First-principles data

BaSrSc2Se6 (space group #8) | r2SCAN (remark: doubtful) | CBM effective mass 0.71 m0
Rh2PdSn (space group #139) | PBEsol | ρ × λ (directional average) 7.928 10⁻¹⁶ Ω m² | resistivity–mean free path product in the basal plane 8.307 10⁻¹⁶ Ω m² | c-axis resistivity–mean free path product 7.265 10⁻¹⁶ Ω m² | ν (Hill average) 0.349 | aggregate compressional wave velocity VP 5.113 km s⁻¹ | speed of sound (shear waves, polycrystal) 2.460 km s⁻¹
Sc4Bi2AsTe (space group #65) | PBEsol | lowest optical-branch frequency at the BZ center (negative for an imaginary mode) 61.98 1/cm
MgGa5 (space group P-62m) | WC (remark: doubtful) | average DOS within approximately ±0.2 eV of the Fermi level 0.366 states/eV per atom
Sr3CuAg2As3 (space group #155), -1% biaxial strain in the (10-10) plane | HSE12s | calculated band gap 0.00 eV
Co2AlSi2 (space group #164) | r2SCAN+rVV10 | ΔEf -0.47 eV atom⁻¹
LaNiN2 (space group #123) | HSE06 | atomic volume 13.1 A^3/atom
Cu2AgZn (space group #123) | vdW-DF3-opt2 (remark: doubtful) | mean Fermi velocity ⟨vF⟩ 10.47 10⁵ m/s
LaPdAl (space group #187) | HSE06 | calculated band gap 0.00 eV
Na2WO4 (space group #121) | HSE12 (remark: without LO-TO splitting) | highest optical phonon frequency at Γ 974 1/cm; vs observed: Na2WO4 (cubic spinel, Fd-3m): highest zone-centre phonon 925 cm⁻¹ (powder, 300 K, Raman spectroscopy)
ReVB2 (space group #38) | PBEsol | lowest optical-branch frequency at the BZ center (negative for an imaginary mode) 229.0 1/cm
KIBr2 (space group #166) | AM05 (remark: without LO-TO splitting) | highest optical phonon frequency at Γ 171 1/cm